Calculated properties

Calculations on Pd3Pb4 in R-3m with DFT (PBEsol) yield a volume of 23 Å³ per atom. With HSE06+BSE, we obtain for hexagonal zinc metatitanate (+0.5% strain applied along the [0001] axis) a binding energy of the lowest direct exciton of 0.420 eV, an energy of the lowest bright exciton of 4.455 eV and a refractive index at 589 nm with excitons of 2.394. With r2SCAN meta-GGA, we obtain for B2 PdAl (biaxial ε∥ = +0.8%, (001) plane) (remark: doubtful: the k-mesh, or the interpolation on it, may be too coarse) a volume of 14 Å³ per atom. With HSE06 hybrid DFT, we obtain for CsInMo2O8 in P-3m1, no. 164 (+2.4% [11-20] uniaxial strain, lateral dimensions fixed) a theoretical band gap of 5.8 eV. Calculations on RbK4CuAs2 in R-3m (on the lattice of RbK4CuSb2) with r2SCAN meta-GGA yield a mean electron effective mass of 0.20 electron masses. With r2SCAN+SOC, we obtain for ordered TiSe1.75Te0.25 in P3m1, no. 156 (remark: doubtful: it includes the strain energy of another functional's geometry) a formation energy of -1.2 eV per atom. Calculations on Sn3Ge7Si2 in Cm, no. 8 (biaxial ε∥ = -2%, (010) plane) with DFT (PBEsol) yield a theoretical band gap of 0.0 eV. Calculations on C12H8O2S in C2/c (at 0.5 GPa) with rVV10 yield a volume of 10 Å³ per atom. Experiment gives C12H8O2S (C2/c) at ambient pressure a volume of 10.61 Å³/atom (173 K, diffraction).